First-principles data

With GGA-PBEsol, we obtain for the gallium yttrium scandium nitride GaY₂ScN₄ (Cm) (remark: doubtful) an ε_s of 60.7.
With MACE-MPA-0 (machine-learned potential), we obtain for the silver titanium indium oxide Ag₂TiInO₄ (C2/m) (remark: not the ground state) a Voigt–Reuss–Hill shear modulus of 26.07 GPa, an isotropic Young's modulus in the Voigt–Reuss–Hill (VRH) scheme of 72.03 GPa, a highest phonon frequency at q = 0 for the cell used in the calculation of 582.7 1/cm, a Poisson's ratio (Voigt–Reuss–Hill average) of 0.382, a v_L (polycrystal) of 4.559 km/s and a S-wave velocity of the polycrystalline material of 1.994 km/s.
With r2SCAN meta-GGA, we obtain for SnPb₃S₃Se (Pmmm) an E_form of -0.61 eV/atom.
Calculations on LaRh2Zn2B (P4/mmm) with HSE06 hybrid DFT yield a theoretical band-gap energy of 0.00 eV.
Calculations on ullmannite-type IrBiS with HSE06 hybrid DFT (remark: doubtful: it includes the strain energy of another functional's geometry) yield an E_form of -0.41 eV/atom.
Calculations on the Pt-Au-Ag compound PtAuAg₂ (P6̄m2) with r2SCAN meta-GGA yield an E_form of -0.06 eV/atom.
With GGA-PBEsol, we obtain for ilmenite-type magnesium metagermanate (R3̄) (-3% [0001] uniaxial strain) an ε_s of 10.6. In the lab, unstrained MgGeO3 (Pbca) shows a static permittivity of 6.8 (polycrystal, microwave dielectric measurement).
Calculations on B₂PSb (R3m) (+3% isotropic strain within the (112̄0) plane) with GGA-PBEsol yield an atomic volume of 15.4 Å³/atom.